MACE-MPA-0 (machine-learned potential) gives TiMoNi2Si4 in P2/m an energy of formation of -0.4 eV per atom.
MACE-MPA-0 (machine-learned potential) predicts that AlCoCu₂ in P4/mmm, No. 123 has an energy of formation of 0.0 eV per atom.
PET-MAD-S 1.6 (machine-learned potential) gives CaCd₂Sb₂ in P3̄m1, No. 164 an energy of formation of -0.6 eV per atom.
MACE-MPA-0+D3(BJ) (machine-learned potential) gives CuLiO in I4/mmm, No. 139 an energy of formation of -1.3 eV per atom. When CuLiO (I4/mmm) is measured, the formation enthalpy is -391.9 kJ/mol (powder, 298 K, oxide melt drop solution calorimetry).
PET-OMat-S (machine-learned potential) predicts that Pb₆SSe₂Te₃ in C2/m, No. 12 has an energy of formation of -0.5 eV per atom.
DFT-PBEsol predicts that ordered In₀.₄Ga₀.₆P in R3m, No. 160 has an energy of formation of -0.3 eV per atom.
DFT (r2SCAN) gives Mg2Cd2S3Se in Cmmm (remark: doubtful: it includes the strain energy of another functional's geometry) an energy of formation of -1.1 eV per atom.
vdW-DF gives LaPb2NbO6 in Amm2 (remark: doubtful: it includes the strain energy of another functional's geometry) an energy of formation of -2.4 eV per atom.
DFT-PBE predicts that GaGeHSr in P3m1, No. 156 has an energy of formation of -0.5 eV per atom.
SevenNet-0 (machine-learned potential) predicts that AlMg₂Mn₃Te₈ in R3̄m, No. 166 has an energy of formation of -0.4 eV per atom.
SevenNet-l3i5 (machine-learned potential) gives Ga₆TiW in C2/m, No. 12 (remark: doubtful: it relaxed to a cell whose proportions differ from the given one's by over 8%) an energy of formation of -0.1 eV per atom.
vdW-DF2 gives AgNi in R3̄m, No. 166 an energy of formation of 0.3 eV per atom.